{"compound": "half-Heusler NiMnSb", "method": "PBEsol", "C12 [GPa]": 94.48, "C44 [GPa]": 60.03, "largest local spin magnetic moment μ_spin [μB]": 3.618, "ν_VRH": 0.310, "longitudinal sound speed in the polycrystalline material [km/s]": 5.043, "v_t (polycrystal) [km/s]": 2.648, "lab value": "ordered moment 3.85 μB (for Mn, XMCD sum rules)"}
{"compound": "MgZnSe2", "space_group": "P6_3mc, #186", "method": "LDA", "K_0 [GPa]": 60}
{"compound": "CaCo2O4", "space_group": "Pnma", "method": "PBEsol", "volume [Å3/atom]": 9.2}
{"compound": "TiSi", "space_group": "F-43m, #216", "method": "PBE", "remark": "doubtful: it includes the strain energy of another functional's geometry", "relative energy vs. the Pnma polymorph [meV per atom]": 1381}